Simulation summary

Crystal & Symmetry & Case & observed & Method & Remark & Result \\
\hline
RhLiNa$_2$H$_6$ & Fm$\bar{3}$m & Mg substituting for Li (Mg$_{\mathrm{Li}}$), 1 out of 4 & - & GAM & - & theoretical widest gap near the Fermi level 1.533 eV; theoretical gap between filled and empty levels 0.000 eV \\
stannite Cu2ZnSiTe4 & I-42m & Co substituting for Si, 1 in 4 & undoped Cu2ZnSiTe4 (stannite, I-42m): band gap = 1.47 eV (300 K, direct) & HSE & doubtful: the moment doesn't fit the electron count, so bands are partly filled on this k-mesh & theoretical widest gap near the Fermi level 0.620 eV; theoretical gap between filled and empty levels 0.000 eV; net spin moment of the cell 2.5 μB; largest spin moment on one atom 2.358 μB \\
RhThSb & F$\bar{4}$3m & - & - & GGA-PBEsol & - & theoretical widest gap near the Fermi level 0.747 eV; theoretical gap between filled and empty levels 0.747 eV \\
AlGa$_4$AsSb$_4$ & Cm & - & - & HSE & - & theoretical widest gap near the Fermi level 0.884 eV; theoretical gap between filled and empty levels 0.884 eV \\
Ga$_3$InSe$_3$S & R3m & - & - & HSE06+D3(BJ) & - & theoretical widest gap near the Fermi level 1.688 eV; theoretical gap between filled and empty levels 1.688 eV \\
monoclinic K$_{2}$LiBO$_{3}$ & C2 & substitutional Zn impurity at the B site, 1 in 4 & - & HSE & - & theoretical widest gap near the Fermi level 3.252 eV; theoretical gap between filled and empty levels 1.475 eV; net spin moment of the cell 1 μB; largest spin moment on one atom 0.412 μB \\
alpha-Ga2O3 & R-3c & Be substituting for Ga, 1 in 16 & undoped Ga2O3 (α, corundum, R-3c): band gap = 5.1 eV & HSE & - & theoretical widest gap near the Fermi level 4.121 eV; theoretical gap between filled and empty levels 0.000 eV; net spin moment of the cell 1 μB; largest spin moment on one atom 0.236 μB \\
zinc metasilicate & Ibam & Mn substituting for Zn (Mn$_{\mathrm{Zn}}$), 1 out of 8 & - & HSE & - & theoretical widest gap near the Fermi level 4.165 eV; theoretical gap between filled and empty levels 4.165 eV; net spin moment of the cell 5 μB; largest spin moment on one atom 4.261 μB \\
magnesium dioxide & Pa$\bar{3}$ & - & MgO2 (Pa-3): optical gap = 4.41 eV (nanostructure, UV-Vis absorption) & HSE & - & theoretical widest gap near the Fermi level 6.351 eV; theoretical gap between filled and empty levels 6.351 eV \\
K$_3$TeH & Pm$\bar{3}$m & - & - & HSE & - & theoretical widest gap near the Fermi level 3.862 eV; theoretical gap between filled and empty levels 3.862 eV \\
CsFeS2O8 & P-3 & - & - & HSE & not the ground state & theoretical widest gap near the Fermi level 3.700 eV; theoretical gap between filled and empty levels 3.700 eV; largest spin moment on one atom 4.251 μB \\
ZrSSe & Pmn2$_1$ & Te substituting for S (Te$_{\mathrm{S}}$) (site 2 of 2), with 12.5% tellurium & ZrSSe (P-3m1): band gap = 1.46 eV (single crystal, n-type, approximate) & DD-r2SCANH & - & theoretical widest gap near the Fermi level 1.067 eV; theoretical gap between filled and empty levels 1.067 eV \\
tavorite-type NiLiSO$_4$F & - & Pb substituting for Li (Pb$_{\mathrm{Li}}$), 1 out of 4 & - & MS-B86bl & - & theoretical widest gap near the Fermi level 1.889 eV; theoretical gap between filled and empty levels 0.000 eV \\
AlVSc$_2$O$_6$ & R3 & Zn substituting for Al (Zn$_{\mathrm{Al}}$), 1 out of 4 & - & HSEsol & doubtful: the run may have ended in a false, metastable or unconverged electronic or spin state & theoretical widest gap near the Fermi level 1.746 eV; theoretical gap between filled and empty levels 0.000 eV; largest spin moment on one atom 1.603 μB \\
NaHS & R3m & P substituting for S, 1 in 12 & - & r2SCANh & - & theoretical widest gap near the Fermi level 3.033 eV; theoretical gap between filled and empty levels 0.000 eV; net spin moment of the cell 1 μB; largest spin moment on one atom 0.374 μB \\
Pb5SnTe6 & P-3m1 & - & - & r²SCAN & - & theoretical widest gap near the Fermi level 0.889 eV; theoretical gap between filled and empty levels 0.889 eV \\
TlGeI$_3$ & Pnma & - & - & r2SCAN+rVV10 & - & theoretical widest gap near the Fermi level 2.093 eV; theoretical gap between filled and empty levels 2.093 eV \\
tribarium silicate & I4/mcm & Ag substituting for Si (Ag$_{\mathrm{Si}}$), 1 out of 4 & - & DD-RSH-CAM & - & theoretical widest gap near the Fermi level 2.456 eV; theoretical gap between filled and empty levels 2.137 eV; net spin moment of the cell 1 μB; largest spin moment on one atom 0.857 μB \\
BaLiBO$_3$ & P2$_1$/c & Ga substituting for B (Ga$_{\mathrm{B}}$), 1 out of 8 & - & WC & - & theoretical widest gap near the Fermi level 4.194 eV; theoretical gap between filled and empty levels 4.194 eV \\
In8P7As & Amm2 & neutral In vacancy (site 2 of 6), 32-atom cell & - & HSE & doubtful: the moment doesn't fit the electron count, so bands are partly filled on this k-mesh & theoretical widest gap near the Fermi level 0.694 eV; theoretical gap between filled and empty levels 0.000 eV; net spin moment of the cell 0.750 μB; largest spin moment on one atom 0.135 μB \\
Pb5Sn2Se2Te5 & Cm & Sb substituting for Pb (site 5 of 5), 1 in 15 & - & r²SCAN & - & theoretical widest gap near the Fermi level 0.479 eV; theoretical gap between filled and empty levels 0.000 eV \\
cinnabar cadmium(II) telluride & - & Cl substituting for Te (Cl$_{\mathrm{Te}}$), 1 out of 12 & undoped CdTe (cubic, F-43m): band gap = 1.44 eV (direct) & HSE & - & theoretical widest gap near the Fermi level 0.868 eV; theoretical gap between filled and empty levels 0.000 eV \\
MnMgLi$_2$F$_6$ & R3 & neutral Mn antisite on the Mg site (Mn$_{\mathrm{Mg}}$), 40-atom simulation cell & - & HSE & - & theoretical widest gap near the Fermi level 5.328 eV; theoretical gap between filled and empty levels 5.328 eV; net spin moment of the cell 25 μB; largest spin moment on one atom 4.423 μB \\
BiLaTe & Pnma & Sr substituting for La (Sr$_{\mathrm{La}}$), 1 out of 8 & - & HSE & - & theoretical widest gap near the Fermi level 0.574 eV; theoretical gap between filled and empty levels 0.000 eV \\
Al$_2$Ga$_4$AsSb$_5$ & P1 & - & - & HSE & - & theoretical widest gap near the Fermi level 0.596 eV; theoretical gap between filled and empty levels 0.596 eV \\
SrTe$_2$ & Pnma & Se substituting for Te (Se$_{\mathrm{Te}}$) (8-fold site), with 6.25% selenium & - & DFT-LDA & - & theoretical widest gap near the Fermi level 0.466 eV; theoretical gap between filled and empty levels 0.466 eV \\
AlGa$_4$N$_3$P$_2$ & C2 & Zn substituting for Ga (Zn$_{\mathrm{Ga}}$) (4-fold site), 1 out of 12 & - & r2SCAN0 & - & theoretical widest gap near the Fermi level 1.659 eV; theoretical gap between filled and empty levels 1.491 eV; net spin moment of the cell 1 μB; largest spin moment on one atom 0.312 μB \\
CuLaSe$_2$ & P2$_1$/c & Cl substituting for Se (Cl$_{\mathrm{Se}}$) (3-fold site), 1 out of 16 & - & vdW-DF-cx & - & theoretical widest gap near the Fermi level 0.881 eV; theoretical gap between filled and empty levels 0.000 eV \\
Ag$_3$LiI$_4$ & I$\bar{4}$2m & neutral Li antisite on the Ag site (Li$_{\mathrm{Ag}}$) (site 1 of 2), 32-atom simulation cell & - & DD-r2SCANH & - & theoretical widest gap near the Fermi level 4.092 eV; theoretical gap between filled and empty levels 4.092 eV \\
AlGa$_5$P$_3$Sb$_3$ & Pmm2 & - & - & DD-RSH-CAM & - & theoretical widest gap near the Fermi level 0.905 eV; theoretical gap between filled and empty levels 0.905 eV \\
lead diselenide & I4/mcm & - & - & HSE & - & theoretical widest gap near the Fermi level 0.270 eV; theoretical gap between filled and empty levels 0.270 eV \\
MgSiO3 post-perovskite & Cmcm & Sb substituting for Mg, 1 in 12 & undoped MgSiO3 (enstatite, Pbca): band gap = 8.8 eV (300 K, normal-incidence specular reflectance) & HISS & - & theoretical widest gap near the Fermi level 2.877 eV; theoretical gap between filled and empty levels 2.516 eV; net spin moment of the cell 1 μB; largest spin moment on one atom 0.197 μB \\